| crystal | symmetry | theory | a-axis lattice constant [angstrom] | unit-cell edge length b [angstrom] | c lattice constant [angstrom] | measured |
|---|---|---|---|---|---|---|
| NiPr | Cmcm | PBE+D3 | 3.821 | 10.513 | 4.309 | a = 3.831, b = 10.543, c = 4.369 Å (diffraction, on the paper's own axes) |
| Bi2I4O13 | P2_12_12_1 | rev-vdW-DF2 | 5.683 | 12.367 | 16.932 | a = 5.683, b = 12.394, c = 16.849 Å (163 K, diffraction, on the paper's own axes) |